Calculated properties

trigonal BaY$_2$Se$_3$ (P$\bar{3}$m1, No. 164), cell parameters taken from BaLa$_2$Se$_3$
functional: OFR2
density of states N(E) averaged over approximately E$_F$ ± 0.2 eV: 0.490 states/eV per atom

monoclinic SbSeS (Cm, No. 8)
functional: HSE06+D3(BJ)
V/N: 24.9 Å^3/atom

orthorhombic Ga (elemental gallium) (Cmcm, No. 63)
functional: HSE06
V/N: 18.6 Å^3/atom
lab value: volume = 18.68 Å³/atom (257 K, diffraction)

orthorhombic Ag$_2$CdTiSe$_2$Te$_2$ (Fmm2, No. 42)
functional: PET-OMAD-S (machine-learned potential)
remark: without LO-TO splitting
highest optical phonon frequency at Γ: 317 cm-1

monoclinic ordered Cs$_{0.4}$Li$_{0.6}$I (C2/m, No. 12), P = 2 GPa
functional: PBEsol
lowest zone-center optical phonon frequency (negative if imaginary): 37.44 cm-1
one-third of the trace of the high-frequency dielectric tensor: 3.756
mean long-wavelength refractive index: 1.938

cubic MnSi$_4$ (Im$\bar{3}$m, No. 229)
functional: HSE06
remark: doubtful
V/N: 15.4 Å^3/atom

Li2O (Fm-3m), +1.6% uniaxial strain along [110]
functional: PBEsol
lowest zone-center optical phonon frequency (negative if imaginary): 420.1 cm-1
Tr(κ$_L$)/3 at 300 K: 17.96 W m-1 K-1
average κ$_L$ at 300 K (isotopically pure): 18.45 W m-1 K-1

cubic ordered Na$_{1.25}$Li$_{0.75}$O (P$\bar{4}$3m, No. 215)
functional: PBEsol+D3(BJ)
remark: doubtful
directional harmonic mean hole mass ⟨1/m$_h$*⟩⁻¹: 1.512 mₑ

tetragonal SrRh$_2$B$_2$N (I4/mmm, No. 139)
functional: r2SCAN
cell length a: 3.851 Å
cell length c: 10.15 Å
ρ$_{calc}$: 7.258 g/cm³
nearest-neighbor distance averaged over all atoms: 1.911 Å

AuAg5 (P4/mmm)
functional: r2SCAN
V/N: 17.3 Å^3/atom

tetragonal TiIrRhAl$_6$ (P4mm, No. 99)
functional: PET-OMat-S (machine-learned potential)
lowest zone-center optical phonon frequency (negative if imaginary): 84.83 cm-1

Hg4Se3S (Amm2)
functional: Stillinger-Weber (force field)
frequency of the highest optical mode at Γ in the computed cell: 343.3 cm-1
mixing energy relative to HgS and HgSe in the P42/mnm structure: 5.609 meV/atom

TiAuIn (F-43m)
functional: PBEsol
lowest zone-center optical phonon frequency (negative if imaginary): 168.4 cm-1
birefringence Δn (n$_e$ − n$_o$): 0.000

PbSiO4 (P2221)
functional: HSE06+BSE
lowest direct exciton binding energy: 1.363 eV
energy of the first bright exciton: 1.672 eV

monoclinic SnPt$_2$S$_2$TeSe$_3$ (Cm, No. 8)
functional: rVV10
formation energy per atom: -0.41 eV/atom

tetragonal TiTaNb$_2$Ge$_2$ (P4mm, No. 99)
functional: r2SCAN
V/N: 17.0 Å^3/atom